DFT results

Task: estimate the DFT (PBEsol) result for NiSn3P4 (I-42m).
Answer: density 4.941 g/cm³, mean distance to the nearest neighbour 2.310 Å, lattice constant a 5.650 Å, lattice constant c 11.34 Å and mean distance from the Sn site to its 4 nearest neighbours 2.561 Å

Task: estimate the DFT (PBE) result for WAl (#65).
Answer: density 11.34 g/cm³, mean distance to the nearest neighbour 2.702 Å, lattice constant a 3.253 Å, lattice constant b 4.399 Å, lattice constant c 4.314 Å and mean distance from the Al site to its 14 nearest neighbours 2.898 Å

Task: estimate the DFT (PBE) result for ZrSiC2 (P3m1).
Answer: density 4.416 g/cm³, mean distance to the nearest neighbour 1.978 Å, lattice constant a 3.331 Å, lattice constant c 16.82 Å and mean distance from the Zr site to its 4 nearest neighbours 2.157 Å

Q: What does DFT (PBEsol) give for HfZr2GeO8 (Pmm2)?
A: The density is 7.212 g/cm³, the mean distance to the nearest neighbour is 2.004 Å, the lattice constant a is 3.504 Å, the lattice constant b is 3.514 Å, the lattice constant c is 10.50 Å and the mean distance from the Ge site to its 4 nearest neighbours is 1.963 Å.

Task: estimate the DFT (PBEsol) result for ScCu₂GaO₄ (#164).
Answer: density 5.383 g/cm³, mean distance to the nearest neighbour 1.884 Å, lattice constant a 3.092 Å, lattice constant c 11.39 Å and mean distance from the Ga site to its 6 nearest neighbours 2.032 Å

Task: estimate the DFT (PBEsol) result for InGa2As3 (P3m1).
Answer: density 5.404 g/cm³, mean distance to the nearest neighbour 2.495 Å, lattice constant a 4.089 Å, lattice constant c 20.33 Å and mean distance from the As site to its 4 nearest neighbours 2.518 Å

Task: estimate the rev-vdW-DF2 result for SnReS4 (P3m1).
Answer: density 5.835 g/cm³, mean distance to the nearest neighbour 2.491 Å, lattice constant a 3.526 Å, lattice constant c 11.45 Å and mean distance from the Re site to its 6 nearest neighbours 2.432 Å

In experiments on MgCl2 (P-3m1), a = 3.641, c = 5.927 Å (diffraction). In experiments on MgCl2 (hexagonal, R-3m), the density is 2320 kg/m³, or 2.32 g/cm³ (298 K).
Task: estimate the PBE+D3(BJ) result for beta-MgCl₂.
Answer: density 2.377 g/cm³, mean distance to the nearest neighbour 2.504 Å, lattice constant a 3.621 Å, lattice constant c 5.855 Å and mean distance from the Cl site to its 3 nearest neighbours 2.504 Å

Q: What does DFT (PBEsol) give for Bi₂SbCl (#166)?
A: The density is 8.489 g/cm³, the mean distance to the nearest neighbour is 3.081 Å, the lattice constant a is 4.756 Å, the lattice constant c is 17.23 Å and the mean distance from the Bi site to its 6 nearest neighbours is 3.100 Å.

Task: estimate the DFT (PBEsol) result for CdZnS2 (P-6m2).
Answer: density 4.665 g/cm³, mean distance to the nearest neighbour 2.424 Å, lattice constant a 4.199 Å, lattice constant c 5.639 Å and mean distance from the Cd site to its 3 nearest neighbours 2.424 Å

Experiment gives Te (P3121) a density of 6.25 g/cm³ (metallic, 293 K) and a = 4.457, c = 5.927 Å (hexagonal).
Task: estimate the PBE+D3(BJ) result for trigonal Te (#152).
Answer: density 6.606 g/cm³, mean distance to the nearest neighbour 2.916 Å, lattice constant a 4.315 Å, lattice constant c 5.967 Å and shortest distance from Te to another atom 2.916 Å

Q: What does DFT (PBEsol) give for Sc₆GaTe₂ (#189)?
A: The density is 5.056 g/cm³, the mean distance to the nearest neighbour is 2.856 Å, the lattice constant a is 7.608 Å, the lattice constant c is 3.896 Å and the mean distance from the Ga site to its 6 nearest neighbours is 2.688 Å.

Task: estimate the DFT (PBE) result for Cu₆STeCl₂ (#5).
Answer: density 5.429 g/cm³, mean distance to the nearest neighbour 2.321 Å, lattice constant a 6.501 Å, lattice constant b 6.494 Å, lattice constant c 8.867 Å and β of the conventional cell 91.53 °

Measurements on Co (Fm-3m) find a density of 8.8 g/cm³ (fcc, 298 K) and a = 3.54 Å (γ, fcc, high-temperature phase).
Q: What does DFT (PBEsol) give for Co (#225)?
A: The density is 9.393 g/cm³, the mean distance to the nearest neighbour is 2.452 Å, the lattice constant a is 3.467 Å and the mean distance from the Co site to its 12 nearest neighbours is 2.452 Å.

Task: estimate the r2SCAN meta-GGA result for VPtSi (#216).
Answer: density 9.361 g/cm³, mean distance to the nearest neighbour 2.509 Å, lattice constant a 5.794 Å and mean distance from the Pt site to its 8 nearest neighbours 2.509 Å

Task: estimate the r2SCAN meta-GGA result for Sn₃P₂ (#224).
Answer: density 4.919 g/cm³, mean distance to the nearest neighbour 2.841 Å, lattice constant a 6.560 Å and mean distance from the Sn site to its 4 nearest neighbours 2.841 Å